First-principles data

cubic strontium titanate (Pm-3m) by r²SCAN => Hill shear modulus 122.0 GPa, Hill-averaged Young's modulus 301.1 GPa, C11 351.2 GPa, C12 106.8 GPa, C44 122.0 GPa [measured: shear modulus 115 GPa, Young's modulus 285 GPa, C11 318 GPa (cubic, single crystal, 298 K), C12 102 GPa (cubic, single crystal, 298 K), C44 121.5 GPa (cubic, single crystal, 298 K)]
RuCoSi₄ (R-3m) by PET-OMat-S (machine-learned potential) => Hill shear modulus 44.69 GPa, Hill-averaged Young's modulus 122.6 GPa, C11 202.6 GPa, C12 118.4 GPa, C13 143.7 GPa, C33 221.7 GPa
PtPdGeSi (P21/m) by MACE-MPA-0 (machine-learned potential) => Hill shear modulus 54.33 GPa, Hill-averaged Young's modulus 144.4 GPa
Cd₆SeTe₅ (Cm) by Stillinger-Weber (force field) => Hill shear modulus 21.33 GPa, Hill-averaged Young's modulus 55.13 GPa, polycrystalline Poisson's ratio ν (Hill average) 0.292, longitudinal sound speed in the polycrystalline material 3.523 km/s, transverse elastic wave velocity in the polycrystal 1.908 km/s, Debye temperature derived from elastic moduli 197.9 K
gallium arsenide (GaAs) by DFT-LDA => Hill shear modulus 45.75 GPa, Hill-averaged Young's modulus 113.9 GPa, C11 116.7 GPa, C12 53.36 GPa, C44 58.54 GPa [measured: shear modulus 48.7 GPa, Young's modulus 119 GPa (single crystal), C11 118.1 GPa, C12 53.8 GPa (zinc blende, 300 K), C44 59.6 GPa (zincblende)]
SnGeBi₄Se₈ (C2/m) by GFN1-xTB (tight binding) => Hill shear modulus 19.99 GPa, Hill-averaged Young's modulus 53.29 GPa, polycrystalline Poisson's ratio ν (Hill average) 0.333
cubic mercury telluride (F-43m) by revPBE+D3(BJ) => Hill shear modulus 10.77 GPa, Hill-averaged Young's modulus 29.71 GPa, C11 48.43 GPa, C12 37.42 GPa, C44 16.83 GPa, polycrystalline Poisson's ratio ν (Hill average) 0.380 [measured: shear modulus 14.6 GPa (290 K, Hill average from single-crystal stiffnesses), Young's modulus 39.4 GPa (290 K, Hill average from single-crystal stiffnesses), C11 53.6 GPa (cubic), C12 36.6 GPa (cubic), C44 21.16 GPa (single crystal, 290 K, ultrasonic), Poisson's ratio 0.344 (isotropic average of measured elastic constants)]
RuPd2Pt3Si3 (Amm2) by PET-OMat-S (machine-learned potential) => Hill shear modulus 64.84 GPa, Hill-averaged Young's modulus 175.0 GPa, polycrystalline Poisson's ratio ν (Hill average) 0.350, longitudinal sound speed in the polycrystalline material 4.763 km/s, transverse elastic wave velocity in the polycrystal 2.290 km/s, Debye temperature derived from elastic moduli 313.1 K